Zr2Al (space group I4/mcm) by DFT-PBEsol → density of states within about 0.2 eV of the Fermi level 1.092 states/eV per atom
rocksalt ZrN by DFT (LDA) → density of states within about 0.2 eV of the Fermi level 0.320 states/eV per atom, mean Fermi velocity 10.56 10⁵ m/s
PrBi2O4I (space group P4/mmm), +1% strain applied along the [100] axis by DFT-PBEsol → density of states within about 0.2 eV of the Fermi level 1.049 states/eV per atom, spin polarisation near the Fermi level 96.97 %, largest spin moment on one atom 1.792 μB, energy relative to the unstrained cell 0.666 meV/atom, uniaxial stress, positive in tension 1.106 GPa
B2 NiAl (space group Pm-3m), +1% biaxial strain in the (001) plane by DFT (r2SCAN) → density of states within about 0.2 eV of the Fermi level 0.405 states/eV per atom, mean Fermi velocity 7.499 10⁵ m/s, energy relative to the unstrained cell 0.850 meV/atom, mean in-plane stress, positive in tension 1.479 GPa
MgCd (space group P3m1), +3% biaxial strain in the (0001) plane by DFT-PBE (remark: doubtful: the k-mesh, or the interpolation on it, may be too coarse) → density of states within about 0.2 eV of the Fermi level 0.417 states/eV per atom
In2Te3, nanosheet by rSCAN → density of states within about 0.2 eV of the Fermi level 0.289 states/eV per atom
ZrTiGe2 (space group Amm2) by DFT (r2SCAN) → density of states within about 0.2 eV of the Fermi level 0.358 states/eV per atom, mean Fermi velocity 3.941 10⁵ m/s
Bi2RuFeO6 (space group Pmm2), +0.5% biaxial strain parallel to (100) by rev-vdW-DF2 (remark: doubtful) → density of states within about 0.2 eV of the Fermi level 0.383 states/eV per atom, spin polarisation near the Fermi level -61.89 %, largest spin moment on one atom 3.510 μB, energy relative to the unstrained cell 0.131 meV/atom, mean in-plane stress, positive in tension 0.548 GPa
Ti2Ta2Ru5Al (space group Amm2) by DFT (r2SCAN) (remark: doubtful) → density of states within about 0.2 eV of the Fermi level 0.290 states/eV per atom
GeTa4C4Sn (space group P3m1) by DFT (r2SCAN) → density of states within about 0.2 eV of the Fermi level 0.262 states/eV per atom
NiAs-type AlAs by revTPSS → density of states within about 0.2 eV of the Fermi level 0.187 states/eV per atom, mean Fermi velocity 6.468 10⁵ m/s, energy relative to the wurtzite structure 167.2 meV/atom
AlB2 (space group P6/mmm) by WC → density of states within about 0.2 eV of the Fermi level 0.126 states/eV per atom
CeRhIn5 (space group P4/mmm), -3.6% biaxial strain in the (001) plane by DFT-PBEsol → density of states within about 0.2 eV of the Fermi level 0.986 states/eV per atom, spin polarisation near the Fermi level 44.63 %, largest spin moment on one atom 0.608 μB [experimental value: unstrained CeRhIn5 (P4/mmm): ordered moment = 0.75 μB (for Ce)]
CoPtNi2Si4 (space group Pm), +1% uniaxial strain along [001] by DFT-PBEsol → density of states within about 0.2 eV of the Fermi level 0.273 states/eV per atom, energy relative to the unstrained cell 0.730 meV/atom, uniaxial stress, positive in tension 1.869 GPa
rocksalt NbC (space group Fm-3m), -4.5% biaxial strain parallel to (111) by DFT (r2SCAN) → density of states within about 0.2 eV of the Fermi level 0.336 states/eV per atom, mean Fermi velocity 8.662 10⁵ m/s, energy relative to the unstrained cell 94.96 meV/atom, mean in-plane stress, positive in tension -31.84 GPa
Sn4ZnSe5 (space group I4/mmm), at 3 GPa by DFT-PBE (remark: doubtful) → density of states within about 0.2 eV of the Fermi level 0.107 states/eV per atom
CuGaO2 (space group P3m1) by PW91 → density of states within about 0.2 eV of the Fermi level 0.393 states/eV per atom, mean Fermi velocity 1.351 10⁵ m/s, spin polarisation near the Fermi level -17.76 %, largest spin moment on one atom 0.090 μB
ZrNi4Sn (space group F-43m) by DFT-PBEsol → density of states within about 0.2 eV of the Fermi level 0.956 states/eV per atom
Pt3Te2, nanosheet by PBEsol+SOC (remark: doubtful) → density of states within about 0.2 eV of the Fermi level 0.379 states/eV per atom
YCd (space group Pm-3m) by DFT-PBEsol (remark: doubtful: the average over energy may be far from the value at the Fermi level itself, and can even change the other way) → density of states within about 0.2 eV of the Fermi level 1.140 states/eV per atom
Sc2PdO3S (space group P-6m2) by LDA+U → density of states within about 0.2 eV of the Fermi level 0.484 states/eV per atom
NbO2 (space group P42/mnm), fixed VO2 cell by DFT-PBEsol → density of states within about 0.2 eV of the Fermi level 0.483 states/eV per atom
Ru5Pt3 (space group P-6m2) by PBEsol+SOC → density of states within about 0.2 eV of the Fermi level 1.108 states/eV per atom
Nb2Cr2CN (space group P4mm), -3% strain applied along the [100] axis by SCAN → density of states within about 0.2 eV of the Fermi level 0.368 states/eV per atom
PtAgCu3 (space group Cm) by PBE+SOC → density of states within about 0.2 eV of the Fermi level 0.357 states/eV per atom
MoAg (space group Cmmm), -0.8% biaxial strain in the (100) plane by DFT-PBEsol → density of states within about 0.2 eV of the Fermi level 0.657 states/eV per atom, mean Fermi velocity 5.939 10⁵ m/s, energy relative to the unstrained cell 0.365 meV/atom, mean in-plane stress, positive in tension -0.304 GPa
WC-type MoN (space group P-6m2), +1% strain applied along the [1-100] axis by DFT-PBEsol → density of states within about 0.2 eV of the Fermi level 0.537 states/eV per atom, mean Fermi velocity 6.329 10⁵ m/s, energy relative to the unstrained cell 1.649 meV/atom, uniaxial stress, positive in tension 5.376 GPa
La2MoSbTe2 (space group P-4m2) by optB88-vdW → density of states within about 0.2 eV of the Fermi level 0.979 states/eV per atom
ScNbS4 (space group I-4m2), at 3 GPa by DFT-PBE (remark: doubtful) → density of states within about 0.2 eV of the Fermi level 0.176 states/eV per atom
TiBiFe2O6 (space group R3) by DFT-PBE → density of states within about 0.2 eV of the Fermi level 0.746 states/eV per atom, spin polarisation near the Fermi level 19.37 %, largest spin moment on one atom 3.503 μB
MoSbF (space group P-6m2) by DFT (LDA) → density of states within about 0.2 eV of the Fermi level 0.817 states/eV per atom, spin polarisation near the Fermi level 46.52 %, largest spin moment on one atom 1.276 μB
Ta2VC3 (space group I4/mmm), (001) plane strained biaxially by +1.5%, remaining dimensions unchanged by revTPSS → density of states within about 0.2 eV of the Fermi level 0.428 states/eV per atom, energy relative to the unstrained cell 11.40 meV/atom, mean in-plane stress, positive in tension 11.98 GPa